First-principles data

B27-TiB | revPBE | net magnetization: 0.00 μB per atom
CsCl-type TlI in Pm-3m | BEEF-vdW (remark: too near zero to be told from an imaginary frequency; without LO-TO splitting) | top zone-centre optical mode: 20 cm⁻¹ [lab value: zone-centre TO phonon 52 cm⁻¹ (CsCl type)]
Cu2 Y1 in Imma | r²SCAN+D4 | average volume per atom: 17.4 Å³ per atom [lab value: volume 18.07 Å³/atom (diffraction)]
layered LiCoO2 in R-3m | BEEF-vdW | formation energy from the elements: -1.50 eV atom⁻¹ [lab value: formation enthalpy -678.1 kJ/mol (powder, 298 K, high-temperature oxide melt drop solution calorimetry)]